Calculated properties

1. ordered In4PbAs0.5P1.5 (space group Pm): hybrid DFT (HSE06) atomic volume 25.2 A^3/atom
2. potassium magnesium cobalt hydride K2MgCoH6 (space group P-3m1), 2.5 GPa: r²SCAN+rVV10 atomic volume 12.4 A^3/atom
3. lanthanum gallium nitride LaGaN2 (space group P3121), uniaxial strain ∥ [0001]: -1.2%: MACE-MPA-0 (machine-learned potential) atomic volume 15.4 A^3/atom
4. W-Cr-Mn compound W2CrMn (space group Fm-3m): SevenNet-l3i5 (machine-learned potential) atomic volume 13.3 A^3/atom
5. Bi5As4Te (space group Immm), 2 GPa: DFT (PBEsol) atomic volume 26.8 A^3/atom
6. ferroelectric orthorhombic HfO2: DFT (r2SCAN) atomic volume 11.1 A^3/atom; vs observed: HfO2 (P21/c): volume 11.53 Å³/atom (diffraction)
7. ordered Sr0.5Ca0.5PdO3 (space group Amm2): DFT (r2SCAN) atomic volume 11.8 A^3/atom
8. tetragonal CuSrO2, -2.4% (100) biaxial strain: DFT (r2SCAN) atomic volume 12.7 A^3/atom
9. Zr3NbSi2 (space group Cmcm): DFT (PBEsol) atomic volume 18.0 A^3/atom
10. Pd-Au-Ni compound PdAu5Ni4 (space group Cmmm): DFT (r2SCAN) atomic volume 14.5 A^3/atom
11. CsCl-type CoSi (space group Pm-3m), collinear AFM, moments changing sign from one (001) plane to the next: DFT (PBEsol) atomic volume 10.5 A^3/atom
12. PaAsSe (space group P4/nmm): mBEEF (remark: doubtful) atomic volume 21.9 A^3/atom
13. C13H16Ru (space group P-1), 2 GPa: rev-vdW-DF2 atomic volume 7.6 A^3/atom; vs observed: C13H16Ru (P-1) at ambient pressure: volume 8.54 Å³/atom (100 K, diffraction)
14. epsilon-InAu3: MACE-MPA-0 (machine-learned potential) atomic volume 19.0 A^3/atom; vs observed: volume 17.98 Å³/atom (diffraction)
15. Ti-Ag-Al compound TiAg6Al5 (space group Cmmm), +1.5% (001) biaxial strain: EAM (force field) atomic volume 17.1 A^3/atom
16. Ta (space group Im-3m): DFT (r2SCAN) atomic volume 18.0 A^3/atom; vs observed: volume 18.06 Å³/atom (diffraction)